BaV2O6·H2O [P212121] | optB88-vdW | mean atomic volume: 14 Å³/atom
BaMnF₄ (barium manganese fluoride) [#36] | PBE+D3 | computed minimum direct band gap: 2.71 eV
B2 ScCu [Pm-3m] | r2SCANh | mean atomic volume: 17 Å³/atom; vs experimental value: volume = 17.26 Å³/atom (diffraction)
2H-tungsten diselenide | revPBE (remark: it relaxed far from the starting structure) | computed minimum direct band gap: 1.49 eV; vs experimental value: smallest direct gap = 1.78 eV (2H, single crystal, 117 K, A exciton series limit, n = 2 to 5, thickness above 200 nm, exciton absorption series)
skutterudite cobalt triarsenide | HSEsol | enthalpy of formation: -0.3 eV per atom
Zn2PN3 [Cmc21] | PBE | enthalpy of formation: -0.4 eV per atom
zinc-blende GaAs [F-43m] | PBEsol, harmonic, on the crystal relaxed again in that | NAC-corrected ω_max at Γ: 280 cm^-1 | TO phonon frequency at Γ: 263 cm^-1; vs experimental value: zone-centre LO phonon = 292 cm⁻¹ (298 K, low electron density limit, Raman scattering), zone-centre TO phonon = 269 cm⁻¹ (zincblende, 300 K, high-resistivity, oscillator fit to infrared data)
HoIr₂ [#227] | revTPSS | enthalpy of formation: -0.8 eV per atom